Task: estimate the rev-vdW-DF2 result for TaPt2Se6 in C2/m.
Answer: heat of formation -0.43 eV per atom

Task: estimate the HSEsol result for cubic double perovskite MgSr2TeO6.
Answer: calculated energy gap 4.20 eV

Task: estimate the r2SCAN meta-GGA result for LaCrSeO6 in P-31c.
Answer: magnetization M 0.33 Bohr magnetons per atom

Q: What does SevenNet-0 (machine-learned potential) give for Sr2HfSnO6 in P4/m?
A: The VRH shear modulus G is 84.89 GPa, the Hill Young's modulus EH is 213.4 GPa, the stiffness matrix element C11 is 230.7 GPa, the stiffness matrix element C12 is 89.43 GPa, the stiffness matrix element C13 is 94.74 GPa and the stiffness matrix element C33 is 308.7 GPa.

Task: estimate the PET-OMAD-S (machine-learned potential) result for Pb3HgSnS5 in I4mm.
Answer: heat of formation -0.43 eV per atom

Q: What does PET-OMat-S (machine-learned potential) give for Fe3Pt2Ni5 in C2/m?
A: The min. optical phonon freq. at Γ (imag. as negative) is 74.74 cm^-1.

Q: What does DFT (PBEsol) give for In2B2P3As in R3m?
A: The average volume per atom is 17.9 A^3/atom.

Measurements on Ba2NiMoO6 (Fm-3m) find an ordered moment of 2.04 μB (for Ni, by neutron diffraction, on a powder).
Task: estimate the DFT-LDA result for double perovskite Ba2NiMoO6 (pressure: 4 GPa).
Answer: largest atomic spin magnetic moment 1.500 Bohr magnetons